HSE06 predicts that Co2Si in Fm-3m, cubic has a net magnetic moment μ of 0.4 μB/atom.

HSE06+D3(BJ) predicts that MoVS2Se2 in P-6m2, hexagonal has a net magnetic moment μ of 0.2 μB/atom.

PBEsol+SOC gives Y6Co4NiPd in I4/mmm a net magnetic moment μ of 0.2 μB/atom.

LDA predicts that NbVF6 in I4/mmm, tetragonal (-0.5% [110] uniaxial strain) has a net magnetic moment μ of 0.0 μB/atom.

optB86b-vdW predicts that HgMn4S2Te3 in R3m (on the lattice of HgZn4S2Te3) has a net magnetic moment μ of 1.9 μB/atom.

HSE06 gives Mn2Co3Al in Cmmm, orthorhombic ((100)-plane biaxial strain: +2.25%) a net magnetic moment μ of 2.1 μB/atom.

r²SCAN-L gives Fe7Al2 in P-3m1, trigonal ((0001)-plane biaxial strain: +3.6%, cell clamped out of plane) a net magnetic moment μ of 1.8 μB/atom.

LDA gives TiMn2Ga in Fm-3m, cubic a net magnetic moment μ of 0.7 μB/atom.

HISS gives MnAu2 in I4/mmm, tetragonal a net magnetic moment μ of 1.5 μB/atom. Measurements on it find a saturation moment per atom of 1.16 μB (in a saturating field, field-induced ferromagnetic state, above 20 kOe).

LDA+U gives NaErO2 in I4_1/amd, tetragonal a net magnetic moment μ of 0.8 μB/atom.

rVV10+U predicts that LiFeF6 in R-3, rhombohedral has a net magnetic moment μ of 0.4 μB/atom.

rVV10+SOC gives VSTe in P3m1, trigonal a net magnetic moment μ of 0.4 μB/atom.

HSE06+D3(BJ) predicts that ZrMo3S6Te2 in P3m1 has a net magnetic moment μ of 0.0 μB/atom.

r²SCAN gives Cu2MnSiSe4 in I-42m, tetragonal ((001)-plane biaxial strain: +1.6%, cell clamped out of plane) a net magnetic moment μ of 0.6 μB/atom.

PBEsol+SOC gives InNbCu4 in F-43m, cubic (remark: doubtful: a missing or small moment may come from starting with too little spin, or none) a net magnetic moment μ of 0.0 μB/atom.

PBEsol predicts that Mn6GaSn2Si3 in Cmmm, orthorhombic (pressurized to 4 GPa) has a net magnetic moment μ of 0.5 μB/atom.

LDA predicts that FeCo3S4 in I-42m, tetragonal has a net magnetic moment μ of 0.0 μB/atom.

PBEsol gives La2CrMoO8 in C2, monoclinic a net magnetic moment μ of 0.2 μB/atom.

HSE03 gives SmNi2P2 in Fmmm, orthorhombic ((001)-plane biaxial strain: +1%) a net magnetic moment μ of 0.0 μB/atom.

r²SCAN predicts that Sc2V2O7 in C2/m, monoclinic has a net magnetic moment μ of 0.2 μB/atom.

PBEsol predicts that Mn2CoGa in F-43m, cubic ((001)-plane biaxial strain: +3.6%, cell clamped out of plane) (remark: doubtful) has a net magnetic moment μ of 0.5 μB/atom. When Mn2CoGa (F-43m) is measured, the net moment is 0.512 μB/atom (at 2 K, by magnetometry, on a single crystal).

PBEsol gives Nb3Co4Zn in R-3m, rhombohedral a net magnetic moment μ of 0.2 μB/atom.

r²SCAN+rVV10 gives VMoSe2Te2 in P-6m2, hexagonal a net magnetic moment μ of 0.2 μB/atom.

PBEsol+SOC gives MnBeZn2O4 in I-42m, tetragonal a net magnetic moment μ of 0.6 μB/atom.

PBEsol gives L12 Ni3Al ((001)-plane biaxial strain: +0.8%) a net magnetic moment μ of 0.2 μB/atom. Measurements on unstrained Ni3Al (Pm-3m) find a saturation moment per atom of 0.0563 μB (magnetization measurement).

TM predicts that L12 Ni3Fe in Pm-3m, cubic has a net magnetic moment μ of 1.2 μB/atom. Experiment gives Ni3Fe (Pm-3m) a saturation moment per atom of 1.183 μB (magnetic induction).

HSE06 predicts that La2CoNiO6 in R-3, rhombohedral (sheared by +3.6% between the [11-20] and [1-100] axes) has a net magnetic moment μ of 0.3 μB/atom.

r²SCAN gives Ag2CoBr4 in I-42m a net magnetic moment μ of 0.4 μB/atom.

PBEsol+SOC predicts that Mn2FeGa in P4/mmm has a net magnetic moment μ of 1.4 μB/atom. In experiments on Mn2FeGa (tetragonal Heusler (D0_22-type), I4/mmm), the saturation moment per atom is 0.1775 μB (5 K, magnetometry).

HSE06 predicts that CoHgC4N4Se3S in P1, triclinic (constrained to the CdHgC4N4Se3S lattice) has a net magnetic moment μ of 0.2 μB/atom.

r²SCAN gives Cu2NiSiS3Te in Cm, monoclinic a net magnetic moment μ of 0.2 μB/atom.

vdW-DF-C09 predicts that Zr2Ti2PbGa in I4mm, tetragonal has a net magnetic moment μ of 0.2 μB/atom.